Simulation summary

| Crystal | Space group | System | Theory | Remark | Result | experimental value |
|---|---|---|---|---|---|---|
| YbVO4 | I41/a | - | r2SCAN | - | cell volume per atom 11.4 A^3/atom | YbVO4 (I41/amd): volume 12.87 Å³/atom (diffraction) |
| Ni7O8 | Fm-3m | species: H2O | r2SCAN+U | - | exothermicity of the H2O uptake reaction 0.68 eV per molecule; H2O mass uptake (step 1) 23.4 % | - |
| monoclinic barium metaphosphate | No. 5 | - | r2SCAN | - | cell volume per atom 15.2 A^3/atom | BaP2O6 (P212121): volume 13.95 Å³/atom (293 K, diffraction) |
| tetragonal ThSbSe | No. 129 | - | r2SCAN+rVV10 | - | net magnetic moment μ 0.00 μB per atom | - |
| hexagonal Y3Mn3In2Ga | No. 189 | - | r2SCAN | - | net magnetic moment μ 0.00 μB per atom | - |
| monoclinic Tl2HgO2 | No. 12 | - | r2SCAN+rVV10 | - | E_f -0.65 eV per atom | - |
| berndtite (tin disulfide) | No. 164 | - | r2SCAN | - | net magnetic moment μ 0.00 μB per atom | - |
| Ta3VO6 | P1 | - | PBE | - | density ρ 8.66 g/cm³; decomposition energy (negative if stable) 40 meV per atom; atomisation energy per atom 7.21 eV per atom | - |
| orthorhombic KAs | No. 19 | - | r2SCAN+rVV10 | - | density ρ 3.11 g/cm³; decomposition energy (negative if stable) -26 meV per atom; atomisation energy per atom 2.58 eV per atom | - |
| cubic GdPd4Ag | No. 216 | - | r2SCAN | - | density ρ 10.85 g/cm³; decomposition energy (negative if stable) 52 meV per atom; atomisation energy per atom 4.42 eV per atom; N(EF) 0.76 per eV per atom | - |
| pyroxene NaGe2VO6 | - | - | r2SCAN+U | - | largest local moment 1.52 Bohr magnetons; saturation magnetization 0.00 T; FM stabilisation energy against the most favourable competing order -3 meV per magnetic atom | - |
| rhombohedral Eu4Be3Ge3F2 | No. 160 | - | r2SCAN | metallic, and in good metals electrons carry most of the heat | Debye sound velocity 3.16 km/s; maximum sound velocity over all directions 4.81 km/s; minimum sound velocity over all directions 2.76 km/s; polycrystalline acoustic impedance 29.6 MRayl; minimum lattice thermal conductivity at 300 K (Cahill model) 0.74 W m⁻¹ K⁻¹ | - |
| cubic tin monoxide | No. 198 | - | PBE | - | cell volume per atom 19.0 A^3/atom | SnO (P4/nmm): volume 17.46 Å³/atom (diffraction) |
| CeRh5As3 | Cmcm | - | PBE | - | largest local moment 0.85 Bohr magnetons; saturation magnetization 0.00 T; absolute value of the spin polarization at EF 0.0 %; FM stabilisation energy against the most favourable competing order -4 meV per magnetic atom | - |
| TlAl2TeBr5 | P-1 | - | DD-r2SCANH with spin-orbit coupling | - | bandgap difference (lowest direct − fundamental, DD-r2SCANH) 0.03 eV | - |
| tetragonal ScZr2Sb(001) | No. 131 | - | r2SCAN | - | specific surface energy 1.34 J/m^2 | - |